Computed values

According to r²SCAN, fluorite-type PtGa2 (space group Fm-3m) has a C44 of 49.29 GPa, a Hill-averaged Poisson ratio of 0.393, an aggregate compressional wave velocity VP of 4.091 km s⁻¹, a transverse acoustic velocity vT in polycrystalline form of 1.721 km s⁻¹ and a Debye characteristic temperature from elastic data of 223.5 K.

At the GGA-PBEsol level, alpha-nickel sulphide (remark: without LO-TO splitting) shows a top zone-centre optical mode of 291 1/cm. As measured, NiS (R3m) has a highest zone-centre phonon of 370 cm⁻¹ (Raman).

At the GGA-PBE level, RuRh (space group C2/m) (biaxially strained by +1.6% in the (100) plane) shows an average DOS within approximately ±0.2 eV of the Fermi level of 1.238 states/eV per atom, a ⟨vF⟩ of 4.748 10⁵ m/s, an E_strain of 13.33 meV/atom and a mean in-plane stress (negative in compression) of 9.437 GPa.

According to DFT-LDA, 2H-tungsten(IV) selenide (space group P6_3/mmc) (remark: without LO-TO splitting) has a top zone-centre optical mode of 309 1/cm. In the lab, it shows a highest zone-centre phonon of 310 cm⁻¹ (resonant Raman scattering).

According to PBE+D3(BJ), antimony sulphoiodide (space group Pnma) (under +4.5% shear between [010] and [100]) has an average nearest-neighbor distance of 2.703 Å, a shortest I nearest-neighbour distance of 3.099 Å and a largest I–ligand distance in the first coordination shell of 3.142 Å.

At the GGA-PBEsol level, WZ indium monophosphide (uniaxial strain ε = +2% along [0001]) shows a calculated band gap of 0.4 eV. In the lab, InP (P63mc) shows a band gap of 1.42 eV (nanostructure, 300 K, photoluminescence).

At the GGA-PBEsol level, ordered W0.6Mo0.4 (space group C2/m) shows a calculated band gap of 0.0 eV.

At the GGA-PBE level, HfZr2CN2 (space group P3m1) (2 GPa) shows a volume change of -0.800 %.

At the PET-OMat-S+D3(BJ) (machine-learned potential) level, ordered In0.25Ga0.75As (space group Cm) (biaxially strained by +1.6% in the (100) plane) shows an E_strain of 5.216 meV/atom and a mean in-plane stress (negative in compression) of 2.100 GPa.

At the EAM (force field) level, ordered W0.25Mo0.75 (space group Pmma) shows a cell volume per atom of 16 Å3/atom.

According to PBE+D3(BJ), Bi3Se4 (space group R-3m) (uniaxial strain ε = -0.8% along [11-20]) has a cell volume per atom of 28 Å3/atom. Measurements on unstrained Bi3Se4 (R-3m) find a volume of 29.67 Å³/atom (diffraction).

According to vdW-DF, ordered SrHf0.5Zr0.5O3 (space group I4/m) has a ΔHf of -3.6 eV/atom.

According to SCAN, BaHfSbBi (space group R3m) has an average DOS within approximately ±0.2 eV of the Fermi level of 0.210 states/eV per atom and a ⟨vF⟩ of 5.850 10⁵ m/s.

At the WC level, β-Ge3N4 (space group P63/m) (started as P63/m) shows a calculated lowest direct bandgap of 1.804 eV.

According to DFT-LDA, distrontium rhodate (space group I4/mmm) has a magnetization M of 0.0 μB per atom.

At the MACE-MPA-0 (machine-learned potential) level, LaLuAl2O6 (space group P-3m1) (biaxially strained by +0.75% in the (11-20) plane) shows a cell volume per atom of 13 Å3/atom.

According to GGA-PBEsol, Cs4CaPb3Br12 (space group Im-3m) has a cell volume per atom of 40 Å3/atom.

According to PET-OMat-S (machine-learned potential), rutile vanadium(IV) oxide (remark: doubtful: it relaxed to a cell whose proportions differ from the given one's by over 8%) has a G_Hill of 111.7 GPa, a Hill-averaged Young's modulus of 287.4 GPa, a C11 of 313.3 GPa, a C12 of 193.5 GPa, a C13 of 162.0 GPa and a C33 of 355.4 GPa.

According to TPSS, PbZnSSe (space group P-6m2) (remark: doubtful: it includes the strain energy of another functional's geometry) has a ΔHf of -0.4 eV/atom.

According to GGA-PBEsol, SrTl (space group Pm-3m) (using the SrHg cell parameters) (remark: without LO-TO splitting) has a top zone-centre optical mode of 105 1/cm.

At the GGA-PBEsol level, α′-Ag3In (space group Pm-3m) shows a crystallographic density Dx of 10.27 g cm⁻³, an average nearest-neighbor distance of 2.926 Å, a cell parameter a of 4.138 Å and a smallest separation between any silver atom and another atom of 2.926 Å. Experiment gives Ag3In (Pm-3m) a = 4.144 Å (diffraction).

At the r²SCAN level, PdTe2 (space group P-3m1) (at 1.5 GPa) shows an average DOS within approximately ±0.2 eV of the Fermi level of 0.464 states/eV per atom, a ⟨vF⟩ of 6.809 10⁵ m/s and a temperature of fusion (T_fus) of 1017 K. Experiment gives PdTe2 (CdI2 type, P-3m1) at ambient pressure a melting point of 740 °C.

According to r²SCAN, Ba2YbRuO6 (space group Fm-3m) (remark: 4f moments left out) has a maximum atom-resolved spin moment of 2.069 μB. Experimentally, it has an ordered moment of 2.57 μB (for Ru, 10 K, neutron powder diffraction).

According to GGA-PBE, a 2D sheet of W2VS5Se has an average DOS within approximately ±0.2 eV of the Fermi level of 0.356 states/eV per atom, a spin polarisation near the Fermi level of 4.41 % and a maximum atom-resolved spin moment of 0.427 μB.

According to MACE-MPA-0 (machine-learned potential), Ca2BiTaO6 (space group P4/mmm) (remark: without LO-TO splitting) has a top zone-centre optical mode of 789 1/cm.

According to rev-vdW-DF2, SnNbMoSe6 (space group P3m1) has a cell parameter a of 3.574 Å, a cell parameter along the c axis of 18.37 Å, a crystallographic density Dx of 6.384 g cm⁻³, an average nearest-neighbor distance of 2.631 Å, a shortest Sn nearest-neighbour distance of 2.671 Å and a largest Sn–ligand distance in the first coordination shell of 2.674 Å.

At the rev-vdW-DF2 level, ordered Sn0.5Si1.5GeC (space group Pmm2) (biaxially strained by +3% in the (001) plane) shows an average DOS within approximately ±0.2 eV of the Fermi level of 0.235 states/eV per atom.

According to PBE+D2, ordered GeS0.25Se0.5Te0.25 (space group Cm) has a hole eff. mass (directional harmonic avg.) of 0.406 m_0.

According to MACE-MPA-0+D3(BJ) (machine-learned potential), ordered CuIn0.5Al0.5O2 (space group P2/m) has a cell volume per atom of 12 Å3/atom.

According to GGA-PBEsol, Y2ScAlO6 (space group P-6m2) (6 GPa) (remark: without LO-TO splitting) has a top zone-centre optical mode of 859 1/cm.

At the DFT-LDA level, Al3GaH12 (space group R-3m) shows a cell volume per atom of 11 Å3/atom.

According to PET-OMat-S (machine-learned potential), La2PdCoSi4 (space group Amm2) has a softest optical mode frequency at q = 0 (negative if unstable) of 48.95 1/cm.